orthorhombic Ba5(BO3)3Br (space group No. 20) by DFT-HSE06 => computed smallest direct gap 5.50 eV, computed E_g (with SOC) 5.42 eV
rhombohedral Na2TlPuF6 (space group No. 146) by DFT-HSE06 => computed smallest direct gap 3.79 eV
NaCuCoO4 (space group P2/m) by DFT-HSE06 => computed smallest direct gap 0.63 eV
monoclinic Bi2Te3 (space group No. 12) by DFT-HSE06 => computed smallest direct gap 0.67 eV, computed E_g (with SOC) 0.15 eV, computed min. direct gap (incl. SOC) 0.20 eV; vs measured: Bi2Te3 (R-3m): smallest direct gap 0.18 eV; Bi2Te3 (rhombohedral tetradymite, R-3m): band gap 0.17 eV
monoclinic Ba2BiPaS6 (space group No. 12) by DFT-HSE06 => computed smallest direct gap 2.72 eV, computed E_g (with SOC) 2.22 eV, computed min. direct gap (incl. SOC) 2.30 eV
monoclinic Rb2Y2SnO6 (space group No. 12) by DFT-HSE06 => computed smallest direct gap 4.92 eV, computed E_g (with SOC) 4.73 eV, computed min. direct gap (incl. SOC) 4.92 eV
trigonal TlInCr2O8 (space group No. 164) by DFT-HSE06 => computed smallest direct gap 4.09 eV, computed E_g (with SOC) 4.02 eV, computed min. direct gap (incl. SOC) 4.08 eV
tetragonal LiSr2BiO (space group No. 123) by DFT-HSE06 => computed smallest direct gap 0.48 eV, computed E_g (with SOC) 0.10 eV, computed min. direct gap (incl. SOC) 0.10 eV
HfAuGa (space group F-43m) by DFT-HSE06 => computed smallest direct gap 1.31 eV, computed E_g (with SOC) 0.71 eV, computed min. direct gap (incl. SOC) 1.37 eV
monoclinic Cs2SiTe4 (space group No. 12) by r2SCAN+rVV10 => computed smallest direct gap 1.58 eV, computed E_g (with SOC) 1.45 eV
monoclinic RbEu(SO4)2 (space group No. 15) by DFT-HSE06 => computed smallest direct gap 2.92 eV
monoclinic SrAgScTe3 (space group No. 11) by DFT-HSE06 => computed smallest direct gap 1.08 eV, computed E_g (with SOC) 0.80 eV, computed min. direct gap (incl. SOC) 0.89 eV
In4GeSb2Te (space group I-42m) by DFT-HSE06 => computed smallest direct gap 0.39 eV, computed E_g (with SOC) 0.16 eV, computed min. direct gap (incl. SOC) 0.16 eV
Na4ZnP6O18·6H2O (space group P-1) by DFT-HSE06 => computed smallest direct gap 7.15 eV, computed E_g (with SOC) 7.15 eV
monoclinic Cu2ZnGeTe2S2 (space group No. 5) by DFT-HSE06 => computed smallest direct gap 1.02 eV, computed E_g (with SOC) 0.92 eV, computed min. direct gap (incl. SOC) 0.93 eV
orthorhombic C4H2BrIN2 (space group No. 62) by DFT-HSE06 => computed smallest direct gap 4.05 eV, computed E_g (with SOC) 3.83 eV, computed min. direct gap (incl. SOC) 4.00 eV
orthorhombic KBC4O8 (space group No. 63) by DFT-HSE06 => computed smallest direct gap 5.38 eV, computed E_g (with SOC) 5.38 eV
BSeCl (space group C2/m) by DFT-HSE06 => computed smallest direct gap 2.98 eV, computed E_g (with SOC) 2.88 eV
rhombohedral CaPb(BO3)2 (space group No. 148) by DFT-r2SCAN => computed smallest direct gap 3.08 eV, computed E_g (with SOC) 2.59 eV
cubic Fr2NaScCl6 (space group No. 225) by r2SCAN+rVV10 => computed smallest direct gap 4.41 eV, computed E_g (with SOC) 4.37 eV, computed min. direct gap (incl. SOC) 4.39 eV
monoclinic Li5TcO6 (space group No. 12) by DFT-HSE06 => computed smallest direct gap 2.70 eV, computed E_g (with SOC) 2.57 eV
hexagonal BaGa4O7 (space group No. 176) by DFT-HSE06 => computed smallest direct gap 4.95 eV, computed E_g (with SOC) 4.89 eV
Li2HgHfF8 (space group I-4) by DFT-HSE06 => computed smallest direct gap 6.29 eV, computed E_g (with SOC) 5.88 eV, computed min. direct gap (incl. SOC) 6.08 eV
monoclinic C12H12N2O4S2 (space group No. 15) by DFT-HSE06 => computed smallest direct gap 3.37 eV, computed E_g (with SOC) 3.37 eV